Computed values

* CuZnVO<sub>4</sub> (R3): r2SCAN+U formation enthalpy -1.79 eV atom⁻¹
* CuHg<sub>2</sub>AlSe<sub>4</sub> (I-42m): hybrid DFT (HSE06) formation enthalpy -0.55 eV atom⁻¹
* Heusler Co<sub>2</sub>MnSn: DFT (r2SCAN) formation enthalpy -0.13 eV atom⁻¹; vs lab value: formation enthalpy = -62.5 kJ/mol (give or take 0.029, at 298 K, by direct synthesis calorimetry)
* LaRu<sub>2</sub>Ga<sub>2</sub>B (P4/mmm): DFT (r2SCAN) formation enthalpy -0.68 eV atom⁻¹
* Fe6CoSn (R-3m): DFT (r2SCAN) formation enthalpy 0.00 eV atom⁻¹
* HfTi<sub>5</sub>B<sub>4</sub>N<sub>4</sub> (R-3m): DFT (r2SCAN) formation enthalpy -1.54 eV atom⁻¹
* AgCuSb<sub>2</sub>Se<sub>4</sub> (C2/c): DFT (r2SCAN) formation enthalpy -0.24 eV atom⁻¹
* cubic trilithium bismuthide (Fm-3m): r2SCAN+rVV10 formation enthalpy -0.62 eV atom⁻¹; vs lab value: formation enthalpy = -224 kJ/mol (BiF3 type (D0_3), 298 K)